Q: What does HISS give for RuCu<sub>4</sub>Al<sub>5</sub> (C2/m)?
A: The volume is 14.1 Å³/atom.

Q: What does mBEEF give for C<sub>4</sub>H<sub>16</sub>Cl<sub>6</sub>N<sub>2</sub>Pt (Immm) (under uniaxial strain of -2.4% in the [100] direction) (remark: doubtful)?
A: The electron effective mass is 1.59 m_e.

Q: What does DFT (PBEsol) give for Nb<sub>2</sub>WMo (P4/mmm)?
A: The lowest optical phonon at the zone centre (negative if imaginary) is 130.8 cm⁻¹.

Q: What does PET-OMat-S (machine-learned potential) give for TiFe2CoNi (P4mm)?
A: The elastic constant C44 is 82.47 GPa and the Poisson's ratio (Hill average) is 0.360.

Q: What does DFT-LDA give for Ca2MgAg4Ga3 (P-4m2) (remark: doubtful: it includes the strain energy of another functional's geometry)?
A: The formation energy is -0.31 eV/atom.

Q: What does SevenNet-0 (machine-learned potential) give for PtAgO<sub>2</sub> (P2/m)?
A: The shear modulus (Hill average) is 21.39 GPa, the Young's modulus (Hill average) is 60.13 GPa, the Poisson's ratio (Hill average) is 0.405, the longitudinal speed of sound in a polycrystal is 3.719 km/s, the transverse speed of sound in a polycrystal is 1.483 km/s and the elastic Debye temperature is 206.1 K.

Q: What does BLYP give for Ti<sub>2</sub>PtNiSi<sub>2</sub> (R3m)?
A: The volume is 16.5 Å³/atom.

Task: estimate the WC result for SrCu6As2 (P4/mmm).
Answer: density of states within about 0.2 eV of the Fermi level 0.309 states/eV per atom

In the lab, C5H14ClN3 (P21/c) at ambient pressure shows a volume of 8.96 Å³/atom (143 K, diffraction).
Task: estimate the HSE06+D3 result for C<sub>5</sub>H<sub>14</sub>ClN<sub>3</sub> (P2<sub>1</sub>/c) (at a pressure of 2 GPa).
Answer: volume 7.7 Å³/atom

Q: What does r2SCAN meta-GGA give for TiHgS<sub>2</sub> (R-3m)?
A: The density of states within about 0.2 eV of the Fermi level is 0.224 states/eV per atom and the mean Fermi velocity is 2.675 10⁵ m/s.

Q: What does HSE06 hybrid DFT give for InAt (Fm-3m)?
A: The elastic constant C44 is 2.94 GPa, the Poisson's ratio (Hill average) is 0.309, the longitudinal speed of sound in a polycrystal is 1.916 km/s, the transverse speed of sound in a polycrystal is 1.008 km/s and the elastic Debye temperature is 94.23 K.

Q: What does PET-OMat-S (machine-learned potential) give for Zr<sub>3</sub>Pd<sub>2</sub>Ni<sub>2</sub>Bi<sub>2</sub>Sb<sub>2</sub> (Pm)?
A: The formation energy is -0.49 eV/atom.

Q: What does r2SCAN+rVV10 give for GeSe<sub>3</sub> (P2<sub>1</sub>/m)?
A: The formation energy is -0.05 eV/atom.

Q: What does DFT (PBEsol) give for Gd<sub>2</sub>CoAl<sub>4</sub>Si<sub>2</sub> (I4/mmm) (+1.5% [110]/[001] shear strain)?
A: The density of states within about 0.2 eV of the Fermi level is 0.376 states/eV per atom, the spin polarisation near the Fermi level is -27.22 %, the largest spin moment on one atom is 6.829 μB, the energy relative to the unstrained cell is 0.734 meV/atom and the shear stress is 0.878 GPa.

Task: estimate the LAK result for KCuBi<sub>2</sub>O<sub>2</sub>Se<sub>2</sub> (P-4m2).
Answer: electron effective mass 0.22 m_e

Task: estimate the r2SCAN meta-GGA result for Ag3Cu3Sn2 (R3m) (at 3 GPa).
Answer: density of states within about 0.2 eV of the Fermi level 0.209 states/eV per atom

Task: estimate the DFT (PBEsol) result for PuF<sub>3</sub> (P6<sub>3</sub>/mmc) (uniaxial [11-20] strain of +2.4%, laterally clamped).
Answer: largest spin moment on one atom 4.410 μB, energy relative to the unstrained cell 4.223 meV/atom and uniaxial stress, positive in tension 4.206 GPa

Q: What does optPBE-vdW give for hexagonal Ta<sub>2</sub>N (P-31m) (under uniaxial strain of -2.4% in the [1-100] direction) (remark: doubtful)?
A: The energy relative to the unstrained cell is 7.951 meV/atom.

Task: estimate the DFT (PBEsol) result for Co8NiPt (P3m1).
Answer: density of states within about 0.2 eV of the Fermi level 0.849 states/eV per atom, spin polarisation near the Fermi level -61.14 % and largest spin moment on one atom 1.718 μB

Q: What does RPA@r2SCAN give for ZrTe (Fm-3m)?
A: The formation energy is -0.65 eV/atom.

Q: What does DFT (PBEsol) give for AgZrNO (P4/mmm)?
A: The volume is 12.0 Å³/atom.

Q: What does HSE06 hybrid DFT give for CdBe<sub>2</sub>HgTe<sub>4</sub> (I-42m)?
A: The computed smallest direct gap is 1.960 eV and the hole mass (harmonic mean over directions) is 0.242 m_e.

Q: What does PBEsol+SOC give for Cr2RhPt (Cmmm) (remark: not the ground state; doubtful)?
A: The computed band gap is 0.00 eV.

Q: What does MACE-MPA-0 (machine-learned potential) give for VMn2GaO6 (R3) (+0.8% biaxial strain in the (0001) plane)?
A: The volume is 10.9 Å³/atom.